DFT results

Within DFT-LDA, Y6Pb3O2 (I4/mmm) (remark: without LO-TO splitting) is found to have a highest zone-center phonon of 378 cm-1.

B1 CdO (+1.6% equibiaxial strain in (001)) was studied in GGA-PBEsol (remark: without LO-TO splitting), where its highest zone-center phonon equals 305 cm-1. Measurements on unstrained CdO (rocksalt, Fm-3m) find a highest zone-centre phonon of 262 cm⁻¹ (infrared measurements).

Within GGA-PBEsol, orthorhombic ordered PbSbO$_{2}$Br$_{0.5}$Cl$_{0.5}$ (Amm2, orthorhombic) (uniaxial [001] strain of +0.8%) (remark: without LO-TO splitting) is found to have a highest zone-center phonon of 550 cm-1.

Within PET-OMat-S (machine-learned potential), tetragonal Ag1 Pt1 W1 (P4/nmm, tetragonal) (+2.4% biaxial strain in (001), no Poisson relaxation) (remark: without LO-TO splitting) is found to have a highest zone-center phonon of 190 cm-1.

Within r2SCAN meta-GGA, B2 NiMn (Pm-3m) (remark: without LO-TO splitting) is found to have a highest zone-center phonon of 262 cm-1.

orthorhombic Bi1 Ge1 Y1 (Cmcm, orthorhombic) was studied in SevenNet-l3i5 (machine-learned potential) (remark: without LO-TO splitting), where its highest zone-center phonon equals 146 cm-1.

Within r2SCAN meta-GGA, rhombohedral Co1 H6 Pt1 (R$\bar{3}$, rhombohedral) (remark: without LO-TO splitting) is found to have a highest zone-center phonon of 2055 cm-1.

Within SevenNet-0 (machine-learned potential), trigonal Cs1 Ge1 I1 O6 (P312, trigonal) (remark: without LO-TO splitting) is found to have a highest zone-center phonon of 637 cm-1.

monoclinic Pb1 S4 Sn2 Zn1 (Cm, monoclinic) (+1.5% equibiaxial strain in (100)) was studied in r2SCAN meta-GGA (remark: without LO-TO splitting), where its highest zone-center phonon equals 320 cm-1.

monoclinic ordered W$_{0.5}$Mo$_{0.5}$Ge$_{2}$ (C2/m, monoclinic) was studied in PET-OMat-S (machine-learned potential) (remark: without LO-TO splitting), where its highest zone-center phonon equals 250 cm-1.

wurtzite ZnO (P63mc) (-2.4% biaxial strain in the (10-10) plane) was studied in r2SCAN meta-GGA (remark: without LO-TO splitting), where its highest zone-center phonon equals 551 cm-1. Measurements on ZnO (P63mc) find a highest zone-centre phonon of 552 cm⁻¹ (the silent B1 mode, at 10 K, by inelastic neutron scattering, on a single crystal).

Within GGA-PBEsol, otavite (CdCO$_{3}$) (under an applied pressure of 4.5 GPa) (remark: without LO-TO splitting) is found to have a highest zone-center phonon of 1417 cm-1. In experiments on CdCO3 (R-3c) at ambient pressure, the highest zone-centre phonon is 1393 cm⁻¹ (powder, Raman at ambient conditions).

NaIF6 (R-3) was studied in r2SCAN meta-GGA (remark: without LO-TO splitting), where its highest zone-center phonon equals 570 cm-1.

Within HSE12s+SOC, monoclinic Al2 Cs2 P2 S1 (C2/m, monoclinic) (+1% equibiaxial strain in (001)) (remark: without LO-TO splitting) is found to have a highest zone-center phonon of 434 cm-1.

Within GGA-PBEsol, monoclinic ordered Zn$_{0.5}$Cd$_{0.5}$S$_{0.5}$Se$_{0.5}$ (Cm, monoclinic) (under an applied pressure of 1.5 GPa) (remark: without LO-TO splitting) is found to have a highest zone-center phonon of 310 cm-1.

Within GGA-PBEsol, rhombohedral ordered Cd$_{0.2}$Zn$_{0.8}$S$_{0.6}$Te$_{0.4}$ (R3m, rhombohedral) (under an applied pressure of 2 GPa) (remark: without LO-TO splitting) is found to have a highest zone-center phonon of 342 cm-1.

monoclinic K1 La1 Rb1 Te4 Y1 (P2/m, monoclinic) (+1.6% equibiaxial strain in (001)) was studied in HSE06 hybrid DFT (remark: without LO-TO splitting), where its highest zone-center phonon equals 160 cm-1.

Within HSE06 hybrid DFT, rhombohedral Ti2 Y1 (R$\bar{3}$m, rhombohedral) (remark: without LO-TO splitting) is found to have a highest zone-center phonon of 286 cm-1.

ZnTlAlSeTe3 (P1) was studied in PET-OMAD-S (machine-learned potential) (remark: without LO-TO splitting), where its highest zone-center phonon equals 328 cm-1.

Within HSE06 hybrid DFT, tetragonal ordered Mo$_{2}$Si$_{0.25}$Ge$_{0.75}$ (P422, tetragonal) (remark: without LO-TO splitting) is found to have a highest zone-center phonon of 424 cm-1.

trigonal ordered Ge$_{0.4375}$Si$_{0.5625}$ (P3m1, trigonal) was studied in r2SCAN meta-GGA (remark: without LO-TO splitting), where its highest zone-center phonon equals 491 cm-1.

Within PET-MAD-S 1.6 (machine-learned potential), monoclinic S4 Sn1 Th1 Tl2 (P2/m, monoclinic) (remark: without LO-TO splitting) is found to have a highest zone-center phonon of 293 cm-1.

Bi2OS2 (P4/nmm) was studied in HSE06+D3 (remark: without LO-TO splitting), where its highest zone-center phonon equals 497 cm-1.

rhombohedral H6 K2 O6 Pb1 (R$\bar{3}$, rhombohedral) was studied in GGA-PBEsol (remark: doubtful: it relaxed to a cell whose proportions differ from the given one's by over 8%; without LO-TO splitting), where its highest zone-center phonon equals 3064 cm-1.